Simulation summary

Q: What does DFT-LDA give for C₈H₂F₄Se₄ in C2/m (under 4.5 GPa pressure) (remark: doubtful)?
A: The hole mass (harmonic mean over directions) is 1.131 m_e.

Task: estimate the rMS-RPBEl result for A15 Mo₃Si (remark: doubtful).
Answer: density of states within about 0.2 eV of the Fermi level 0.485 states/eV per atom

Task: estimate the DFT (r2SCAN) result for Nb2P3 in Cmcm.
Answer: density of states within about 0.2 eV of the Fermi level 0.494 states/eV per atom

Q: What does r²SCAN+D3(BJ) give for VSnPt₂S₈ in P3m1?
A: The volume is 19.4 Å³/atom.

Q: What does rev-vdW-DF2 give for YAgSi in P6̄2m?
A: The calculated band gap is 0.00 eV.

Q: What does DFT (PBEsol) give for BaTaP₂ in R3̄m?
A: The bulk modulus is 93 GPa.

Q: What does PET-OMAD-S (machine-learned potential) give for Ba₄Hf₃O₁₀ in I4/mmm (uniaxial strain ε = -2% along [001])?
A: The volume is 15.0 Å³/atom.

Task: estimate the DFT (r2SCAN) result for HfZrTiS3Se3 in Cm (remark: doubtful: it includes the strain energy of another functional's geometry).
Answer: formation energy -1.58 eV/atom

Q: What does rev-vdW-DF2 give for Ag₇Cu in I4/mmm (remark: doubtful)?
A: The density of states within about 0.2 eV of the Fermi level is 0.241 states/eV per atom.

Task: estimate the rev-vdW-DF2 result for WMo₂O₈ in P3̄m1 (+3% biaxial strain parallel to (001)).
Answer: lattice constant c 5.675 Å, density 4.971 g/cm³, mean distance to the nearest neighbour 1.805 Å, shortest distance from W to its first shell of neighbours 1.959 Å, longest distance from W to its first shell of neighbours 1.959 Å and strain normal to the (001) plane -7.369 %

Q: What does DFT (r2SCAN) give for AmBr₃ in P6₃/m (remark: doubtful)?
A: The density of states within about 0.2 eV of the Fermi level is 1.173 states/eV per atom and the spin polarisation near the Fermi level is 100 %.

Q: What does rev-vdW-DF2 give for IrTeBr in C2/m?
A: The hole mass (harmonic mean over directions) is 0.711 m_e.

Task: estimate the DFT (PBEsol) result for MgH₂ in Fm3̄m.
Answer: Poisson's ratio (Hill average) 0.339

Q: What does rev-vdW-DF2+SOC give for Cu₂CrCl₆ in R3?
A: The magnetic moment is 0.22 μB/atom.

Task: estimate the DFT (PBEsol) result for NaLiPb2S3 in Cm.
Answer: shear modulus (Hill average) 15.05 GPa, Young's modulus (Hill average) 36.98 GPa, Poisson's ratio (Hill average) 0.229, longitudinal speed of sound in a polycrystal 2.919 km/s and transverse speed of sound in a polycrystal 1.731 km/s

Task: estimate the HSE06+D3(BJ) result for AgSb2F12 in P-1 (-0.8% biaxial strain in the (001) plane).
Answer: calculated band gap 0.00 eV

Task: estimate the DFT (PBEsol) result for CeZnIn in P6₃/mmc (remark: doubtful).
Answer: density of states within about 0.2 eV of the Fermi level 2.281 states/eV per atom

Q: What does hybrid DFT (HSE06) give for ZrCo₂Ga in Fm3̄m (keeping the ZrPd₂Ga lattice)?
A: The density of states within about 0.2 eV of the Fermi level is 0.319 states/eV per atom, the spin polarisation near the Fermi level is -40.65 % and the largest spin moment on one atom is 1.860 μB.

Task: estimate the DFT (r2SCAN) result for CaMg2MnSe4 in Fmmm.
Answer: magnetic moment 0.00 μB/atom

Task: estimate the DFT (PBEsol) result for V₂CoNiSi₂ in P4̄m2 (+1% biaxial strain parallel to (001)).
Answer: density of states within about 0.2 eV of the Fermi level 1.085 states/eV per atom, largest spin moment on one atom 0.185 μB, energy relative to the unstrained cell 2.575 meV/atom and mean in-plane stress, positive in tension 3.189 GPa

Task: estimate the WC result for La₂NiPtO₆ in C2/m (parallel spins).
Answer: calculated band gap 0.48 eV

Q: What does DFT (PBEsol) give for In₂Pb₇ in P3̄1m (remark: doubtful)?
A: The density of states within about 0.2 eV of the Fermi level is 0.419 states/eV per atom.

Q: What does DFT (PBEsol) give for AgCo₄ in I4/m (-1.5% biaxial strain parallel to (001))?
A: The density of states within about 0.2 eV of the Fermi level is 0.961 states/eV per atom, the spin polarisation near the Fermi level is -67.67 %, the largest spin moment on one atom is 1.640 μB, the magnetocrystalline anisotropy (positive for an easy axis) is 0.045 meV/atom, the magnetocrystalline anisotropy per volume (positive for an easy axis) is 0.626 MJ/m³ and the orbital moment of the most magnetic element is 0.080 μB.

Q: What does DFT (PBEsol) give for MnFe₄Pt₃Ni₄ in Pmmm?
A: The density of states within about 0.4 eV of the Fermi level is 0.949 states/eV per atom, the spin polarisation near the Fermi level is -29.76 %, the shear modulus (Hill average) is 97.81 GPa, the Young's modulus (Hill average) is 252.9 GPa, the largest spin moment on one atom is 3.135 μB and the Poisson's ratio (Hill average) is 0.293.

Task: estimate the hybrid DFT (HSE06) result for C54 TiGe₂ in Fddd (+1% biaxial strain parallel to (010)).
Answer: volume 15.9 Å³/atom
In the lab, unstrained TiGe2 (Fddd) shows a volume of 15.97 Å³/atom (diffraction).

Q: What does PBEsol+D3 give for C₁₀H₈N₂S₂ in P2₁/c (under 3 GPa pressure)?
A: The calculated smallest direct gap is 2.834 eV.

Q: What does DFT (r2SCAN) give for Ta₃Nb₄Ir₆ in R3̄m?
A: The density of states within about 0.4 eV of the Fermi level is 0.788 states/eV per atom.

Task: estimate the r²SCAN-L result for Nb₆Mo₅Ni in Immm.
Answer: calculated band gap 0.00 eV

Q: What does rMS-RPBEl give for La4NbZrO10 in Amm2 (remark: doubtful: it includes the strain energy of another functional's geometry)?
A: The formation energy is -3.11 eV/atom.

Q: What does DFT (PBEsol) give for CuW₃ in Immm (keeping the TiW₃ lattice)?
A: The density of states within about 0.2 eV of the Fermi level is 0.771 states/eV per atom and the mean Fermi velocity is 3.679 10⁵ m/s.

Q: What does DFT (PBEsol) give for BaPdF₅ in Immm?
A: The volume is 18.4 Å³/atom.

Task: estimate the hybrid DFT (HSE06) result for Li3NbS2Se2 in Cmm2 (+1.6% biaxial strain in the (100) plane, other dimensions held) (remark: doubtful).
Answer: hole mass (harmonic mean over directions) 1.839 m_e